Simulation summary

cubic ordered PtSe<sub>0.75</sub>S<sub>0.25</sub> (space group Pm-3m); r2SCAN; volume: 18 Å³ per atom
orthorhombic Ca<sub>3</sub>SO<sub>5</sub> (space group Imm2); MACE-MPA-0 (machine-learned potential); volume: 15 Å³ per atom
hexagonal Zr<sub>3</sub>Y (space group P6<sub>3</sub>/mmc); PET-OMat-S (machine-learned potential); volume: 25 Å³ per atom
monoclinic ordered WSTe<sub>0.75</sub>Se<sub>0.25</sub> (space group Cm); rev-vdW-DF2; volume: 21 Å³ per atom
orthorhombic TiBr<sub>2</sub>I (space group Ama2); optPBE-vdW; volume: 32 Å³ per atom
CsLiCdO2 (space group P-1); PBEsol (remark: doubtful: it relaxed to a cell whose proportions differ from the given one's by over 8%); volume: 17 Å³ per atom
Ba2SrCaS4 (space group Cmmm); r2SCAN; volume: 30 Å³ per atom
monoclinic ordered Sr<sub>1.5</sub>Ca<sub>0.5</sub>AuO<sub>2</sub>Cl (space group Pm); r2SCAN; volume: 21 Å³ per atom
orthorhombic SnSe (space group Pnma); rev-vdW-DF2; volume: 27 Å³ per atom; vs experiment: SnSe (Fm-3m): volume 27.27 Å³/atom (diffraction)
tetragonal ZnFe<sub>4</sub>Hf<sub>5</sub> (space group P4/mmm); CHGNet 0.3.0 (machine-learned potential); volume: 16 Å³ per atom
orthorhombic Cu<sub>2</sub>GeSSe<sub>2</sub> (space group Cmc2<sub>1</sub>); HSE06; volume: 21 Å³ per atom
TlIn3Sc4O8 (space group Pm); HSE06; volume: 17 Å³ per atom